compound	symmetry	case	theory	result	experiment
PtAl2Br8	C2/m	-	r2SCAN+rVV10	volume 31.3 Å³/atom	-
Ba3Al2O6	P-1	-	r²SCAN	net moment 0.00 μB/atom	-
Cs5AuSe3	Cccm	-	r2SCAN+rVV10	computed least direct gap 1.61 eV	-
Cs2LiScCl6	Fm-3m	-	r²SCAN	volume 27.2 Å³/atom	Cs2LiScCl6 (R-3m): volume 27.66 Å³/atom (diffraction)
Mn6B2H	I4/mcm	-	r²SCAN	net moment 0.00 μB/atom	-
PdV4S8	I-4m2	-	r²SCAN	volume 17.7 Å³/atom	-
GdY3Au4	Im-3m	-	r²SCAN	energy of formation -0.90 eV/atom	-
LiNiFeO3	Pm	-	r2SCAN+U	net moment 0.00 μB/atom	-
BeCN2	I-42d	-	DD-r2SCANH	computed band gap 7.11 eV	-
PrPt5	P6/mmm	-	GGA-PBE	bulk modulus 182 GPa	-
TiW	Fd-3m	-	r²SCAN	net moment 0.42 μB/atom	-
NiSeS	P2/m	double counting: fixed, kelvin: 600	PBEsol+DMFT at 600 K with a fixed double counting, paramagnetic	paramagnet's gap by DMFT 0.0 eV; mass enhancement by DMFT 2.0; electronic heat capacity coefficient γ by DMFT, per formula unit 11.5 mJ/(mol K²); paramagnet's largest lasting local moment along one axis by DMFT 0.5 μB; largest instantaneous local moment along one axis by DMFT 1.12 μB	-
WCoB	Pnma	-	GGA-PBE	shear modulus 196 GPa; Young's modulus 492 GPa	-
Mn2SnO4	Cmmm	-	r2SCAN+U	net moment 0.00 μB/atom	Mn2SnO4 (spinel, Fd-3m): saturation moment per atom 0.0543 μB (magnetisation)
LiSrGeSe3	P-31m	-	HSEsol	volume 25.0 Å³/atom	-
K2LiScSb2	Ibam	-	r²SCAN	density 3.17 g/cm³; cohesive energy 2.94 eV/atom	-